[HISS] LaNi4Cu [F-43m]: frequency of the lowest Γ-point optical mode (negative values denote imaginary frequencies) = 95.89 cm-1
[HSE06] La2CuAuZn4SnGe [Amm2]: formation energy per atom = -0.55 eV per atom
[r2SCAN+rVV10] double perovskite La₂FeCoO₆ [R3̄] (remark: doubtful): orientationally averaged effective hole mass (harmonic average) = 3.634 m_0
[HSE06] Li₃Sb [Fm3̄m], +1.2% [110]/[001] shear strain: calculated smallest valence-to-conduction band gap at the same k-point = 3.082 eV, total energy per atom referenced to zero strain = 0.397 meV/atom, shear stress component = 0.614 GPa; vs experiment: Li3Sb (Fm-3m): smallest direct gap 3.1 eV (film, optical)
[PBEsol] W₃SiGe₅ [C2], +5.4% [001]/[010] shear strain (remark: without LO-TO splitting): highest phonon wavenumber at q = 0 (without LO–TO splitting) = 356 cm-1
[PET-OMat-S (machine-learned potential)] TaCuGe₂ [P4/nmm]: formation energy per atom = -0.15 eV per atom
[PBEsol] Ti₄CuInN₂ [P6̄m2]: frequency of the lowest Γ-point optical mode (negative values denote imaginary frequencies) = 69.62 cm-1, ρph(300 K) in the ab plane = 55.66 μΩ-cm, c-axis resistivity due to electron-phonon scattering at 300 K = 103.4 μΩ-cm, electron-phonon mass enhancement parameter λ = 0.788, mean free path le of conduction electrons at 300 K = 3.167 nm
[PBEsol] In₅Al₂As₅P₂ [R3m] (remark: doubtful: the gap is so narrow that the bands may be inverted): orientationally averaged effective hole mass (harmonic average) = 0.067 m_0